How well do first-principles methods describe rock-salt ThSe?

Bulk modulus
- expt.: 125 GPa
- calculated, DFT-PBEsol: 114 GPa
- calculated, DFT-r2SCAN: 107 GPa
- calculated, r2SCAN+rVV10: 111 GPa

Volume
- expt.: 25.35 Å³/atom (diffraction)
- expt.: 25.19 Å³/atom (diffraction)
- calculated, DFT-PBEsol: 25.31 Å³/atom
- calculated, DFT-PBE: 26.23 Å³/atom
- calculated, r2SCAN+rVV10: 25.96 Å³/atom
- calculated, DFT-r2SCAN: 26.24 Å³/atom

Band gap
- expt.: 0 eV (a metal, no gap)
- calculated, DFT-PBEsol: 0.00 eV
- calculated, DFT-PBE: 0.00 eV
- calculated, r2SCAN+rVV10: 0.00 eV
- calculated, DFT-r2SCAN: 0.00 eV
- calculated, DFT-HSE06: 0.00 eV

Superconducting temperature
- expt.: 1.7 K
- expt.: 1.72 K
- calculated, anisotropic Eliashberg theory in PBEsol: 0 K
- calculated, isotropic Eliashberg theory in PBEsol: 0 K
- calculated, PBEsol + spin-orbit coupling: 0 K

Density
- expt.: 10.2 g/cm³ (NaCl type, X-ray density, X-ray diffraction)
- expt.: 10.18 g/cm³ (NaCl type, X-ray density, X-ray diffraction)
- calculated, r2SCAN+rVV10: 9.95 g/cm³
- calculated, DFT-r2SCAN: 9.84 g/cm³
- calculated, DFT-PBE: 9.84 g/cm³
- calculated, DFT-PBEsol: 10.2 g/cm³